Computed values

| compound | symmetry | case | measured | method | remark | result |
|---|---|---|---|---|---|---|
| hcp holmium | P63/mmc, no. 194 | - | a = 3.578, c = 5.618 Å (hcp, 297 K) | SCAN | - | unit cell dimension a 3.564 Å; lattice parameter c 5.538 Å |
| aluminum (Al) | Fm-3m, no. 225 | - | shear modulus = 25 GPa (approximate), Young's modulus = 70 GPa (fcc), Poisson's ratio = 0.34 (face-centered cubic), C11 = 108 GPa (fcc, single crystal, 298 K), C12 = 62 GPa (fcc, single crystal, 298 K) | RPBE | - | isotropic shear modulus 29.1 GPa; isotropic Young's modulus 77.5 GPa; Poisson's ratio (polycrystalline average) 0.330; C11 110 GPa; C12 59.4 GPa; C13 59.4 GPa |
| europium(III) tungstate (Eu2W3O12) | C2/c, no. 15 | - | - | HSEsol | - | static εr 10.9 |
| rock-salt lead selenide | Fm-3m, no. 225 | - | bulk modulus = 50 GPa | OFR2 | - | bulk modulus B 55 GPa |
| Sc2Co | I4/mcm, no. 140 | - | - | PBE0 | - | spin moment per Sc atom 0.01 μB; spin moment per Co atom 1.58 μB |
| RbFeMo2O8 | P-3m1 | - | - | r2SCAN0 | - | theoretical Eg 5.32 eV |
| Cr5Ge3 | I4/mcm, no. 140 | - | - | revPBE | - | volume 13.5 Å³ per atom |
| barium iridate (BaIrO3) | Pm-3m, no. 221 | - | a = 4.101 Å (diffraction) | PBE | - | unit cell dimension a 4.060 Å |
| D03 trimanganese silicide | - | - | - | revPBE | - | net spin moment 0.25 μB/atom |
| cadmium telluromolybdate (CdMoTeO6) | P-421m, no. 113 | - | - | r2SCAN | - | atomisation energy per atom 4.52 eV atom⁻¹ |
| NiAs-type nickel(II) sulfide | - | - | a = 9.616 Å (hexagonal) | RPBE | - | unit cell dimension a 3.494 Å; lattice parameter c 5.307 Å |
| chalcopyrite-type zinc germanium phosphide | - | r2SCAN-D4 optimized structure | refractive index = 3.09 (chalcopyrite), size of the birefringence = 0.039 (single crystal, positive (ne > no)) | r2SCAN | of the electrons alone, at long wavelengths | n 3.24; double refraction 0.0379 |